Compound & Symmetry & Case & Theory & Remark & Result & measured \\
\hline
IrNi3Si8 & R-3m & - & GFN1-xTB (tight binding) & - & volume 15 Å³ per atom & - \\
hcp Li & P6_3/mmc & - & RPBE & - & density of states within about 0.2 eV of the Fermi level 0.493 states/eV per atom; mean Fermi velocity 7.909 10⁵ m/s & - \\
Ni2GeSi & Pmc2_1 & - & GGA-PBEsol & - & longest distance from Ge to its first shell of neighbours 2.416 Å & - \\
wurtzite CdSe & - & - & revPBE+D3 & - & volume 28 Å³ per atom & volume = 28.05 Å³/atom (diffraction) \\
WAl & Cmmm & - & WC & doubtful & mean Fermi velocity 6.918 10⁵ m/s & - \\
WSeTe & P6_3mc & - & rev-vdW-DF2 & - & energy of formation -0.3 eV per atom & - \\
TaNbO5 & P2/m & under biaxial strain of +1.5% in the (001) plane & GGA-PBE & - & longest distance from O to its first shell of neighbours 1.944 Å; strain normal to the (001) plane -0.590 % & - \\
rhombohedral Al4C3 & - & under biaxial strain of +1.2% in the (11-20) plane & SevenNet-l3i5 (machine-learned potential) & - & energy relative to the unstrained cell 3.434 meV/atom; mean in-plane stress, positive in tension 3.918 GPa & - \\
2H-NbS2 & P6_3/mmc & at 6 GPa & rev-vdW-DF2 & - & computed band gap 0.0 eV & NbS2 (P63/mmc) at ambient pressure: band gap = 0 eV (a metal, no gap) \\
ScNiO3 & P4mm & at 6 GPa & GGA-PBEsol & - & volume 10 Å³ per atom & - \\
Hf2ZrTiO8 & P2 & - & GGA-PBEsol & doubtful: it includes the strain energy of another functional's geometry & energy of formation -3.4 eV per atom & - \\
WBC & P-6m2 & - & PET-OMat-S (machine-learned potential) & - & lowest optical phonon at the zone centre (negative if imaginary) -252.3 cm⁻¹ & - \\
hcp Ag & P6_3/mmc & - & GGA-PBE & - & lowest optical phonon at the zone centre (negative if imaginary) 63.64 cm⁻¹ & - \\
RuFe & Pm-3m & - & DFT-LDA & - & density of states within about 0.2 eV of the Fermi level 1.405 states/eV per atom; mean Fermi velocity 3.741 10⁵ m/s; spin polarisation near the Fermi level -25.71 %; largest spin moment on one atom 2.391 μB & - \\
GeTi2O6 & C2 & - & GGA-PBE & doubtful & mean electron mass 1.82 electron masses & - \\
WGeSi & I4mm & - & GGA-PBEsol & - & elastic constant C13 101.1 GPa; elastic constant C33 453.7 GPa; elastic constant C44 177.1 GPa; Poisson's ratio (Hill average) 0.186; longitudinal speed of sound in a polycrystal 6.236 km/s; transverse speed of sound in a polycrystal 3.873 km/s & - \\